First-principles data

1. Ag₇Cu (space group Fm-3m): DFT-LDA volume 15.6 Å³/atom
2. Nb₄Au₃ (space group P6/mmm): HSE06 hybrid DFT energy of formation 0.06 eV/atom
3. MnAl₂HfO₆ (space group R3): MACE-MPA-0 (machine-learned potential) (remark: not the ground state; without LO-TO splitting) top optical phonon 674 cm-1
4. Ca₂MgHg₄Ga₃ (space group P-4m2), constrained to the Ca₂MgAu₄Ga₃ lattice: r2SCAN meta-GGA density of states within about 0.2 eV of the Fermi level 0.369 states/eV per atom
5. BaMoS₄ (space group I4₁/a): DFT (PBEsol) mean electron mass 1.48 m_e
6. AlBNSb (space group P3m1), at 4 GPa: r2SCAN+rVV10 density of states within about 0.4 eV of the Fermi level 0.143 states/eV per atom
7. Zr₈In₄Zn₃Ga (space group I4/mmm): vdW-DF3-opt2 density of states within about 0.4 eV of the Fermi level 0.723 states/eV per atom
8. Sn₃WN₆ (space group Cmc2₁): r2SCAN meta-GGA density 8.072 g/cm³, mean distance to the nearest neighbour 2.002 Å, lattice constant a 8.740 Å, lattice constant b 10.48 Å, lattice constant c 5.606 Å, mean distance from the Sn site to its 7 nearest neighbours 2.409 Å
9. NbCu4 (space group I4/m): PET-OMat-S (machine-learned potential) volume 13.2 Å³/atom
10. Ba₂Cu₂BiAs (space group Pmmn): PET-MAD-S 1.6 (machine-learned potential) energy relative to the P-6m2 order with 0% unlike pairs -15.16 meV/atom
11. CBr₂Se₄ (space group Pna2₁): HSE06+D3(BJ) calculated smallest direct gap 2.366 eV
12. LaPtAlO₆ (space group P312), -2% biaxial strain parallel to (10-10): DFT (PBEsol) volume 12.5 Å³/atom
13. C₁₈H₁₂Br₄ (space group P-1): rVV10 (remark: doubtful) mean electron mass 0.62 m_e
14. Cd₂SnO₄ (cadmium stannate) (space group Fddd): DFT (PBEsol) mean electron mass 0.13 m_e; vs expt.: Cd2SnO4 (alloy, Fd-3m): electron mass 0.33 m_e (film, conductivity)
15. Ag₃AlS₄ (space group Pc): r2SCAN meta-GGA volume 22.0 Å³/atom
16. PbMg₂SeTe₂ (space group P3m1), pressure: 2 GPa: TPSSh calculated band gap 1.16 eV